DFT results

Compound	Symmetry	Method	Result	observed
Mg3MoO6	R3, no. 146	r2SCAN	computed minimum direct band gap 2.98 eV	-
NaEuAsS4	Ama2, no. 40	r2SCAN	computed minimum direct band gap 0.20 eV	-
Ag4TeO5	I4/m, no. 87	r2SCAN	computed minimum direct band gap 0.28 eV; computed fundamental gap including spin–orbit effects 0.11 eV	-
MgZnSe2	Pmc21, no. 26	r2SCAN+rVV10	computed minimum direct band gap 2.49 eV	-
Sr2CaMoO6	Fm-3m, no. 225	r2SCAN	computed minimum direct band gap 2.52 eV	Sr2CaMoO6 (P21/c): band gap = 2.7 eV (powder, diffuse reflectance)
GeS	Imm2, no. 44	r2SCAN+rVV10	computed minimum direct band gap 1.44 eV	GeS (Pnma): smallest direct gap = 1.7 eV (single crystal, 20 K, photoreflectance)
Wadsley–Roth Nb9O21(PO4)	I-4, no. 82	r2SCAN	computed minimum direct band gap 2.87 eV	-
AgCdInSe3	Cm, no. 8	r2SCAN+rVV10	computed minimum direct band gap 0.18 eV	-
HgCd3Se4	P-43m, no. 215	r2SCAN+rVV10	computed minimum direct band gap 0.56 eV; computed fundamental gap including spin–orbit effects 0.45 eV	-
Bi6SiTe10	R-3m, no. 166	r2SCAN+rVV10	computed minimum direct band gap 0.74 eV; computed fundamental gap including spin–orbit effects 0.00 eV	-
CsYbCl3	Pm-3m	r2SCAN+rVV10	computed minimum direct band gap 1.02 eV; computed fundamental gap including spin–orbit effects 0.49 eV	-
AlSb	F-43m, no. 216	r2SCAN+rVV10	computed minimum direct band gap 2.09 eV; computed fundamental gap including spin–orbit effects 1.23 eV	smallest direct gap = 2.3 eV (zincblende, 295 K, critical point E0, electroreflectance), band gap = 1.6 eV (300 K)
double perovskite Ca2InOsO6	-	r2SCAN	computed minimum direct band gap 1.24 eV; computed fundamental gap including spin–orbit effects 1.05 eV	-
CsLaNb2O7	P4/mmm	r2SCAN	computed minimum direct band gap 2.34 eV	-
Tl3VF6	R-3m, no. 166	r2SCAN+U	computed minimum direct band gap 1.91 eV; computed fundamental gap including spin–orbit effects 1.83 eV	-
Ca3N2	C2/m, no. 12	r2SCAN	computed minimum direct band gap 1.99 eV	Ca3N2 (α, anti-bixbyite, Ia-3): band gap = 1.55 eV
Sr3ZnNb2O9	P-3m1	r2SCAN	computed minimum direct band gap 3.58 eV	-
Ag2Pd(SO4)2	P-1	r2SCAN	computed minimum direct band gap 1.80 eV	-
monazite-type SrSeO4	-	r2SCAN	computed minimum direct band gap 4.68 eV	-
tetragonal La2CoO4	I4/mmm	r2SCAN+U	computed minimum direct band gap 1.54 eV	-
CaV(PO4)2	C2/m, no. 12	r2SCAN+U	computed minimum direct band gap 1.64 eV	-
Rb4Mg3H10	Cmce, no. 64	r2SCAN	computed minimum direct band gap 4.08 eV	-
Mg3As2	Ia-3	r2SCAN	computed minimum direct band gap 1.86 eV	band gap = 2.6 eV (cubic)
Rh2TeO6	P42/mnm, no. 136	r2SCAN	computed minimum direct band gap 0.27 eV; computed fundamental gap including spin–orbit effects 0.11 eV	-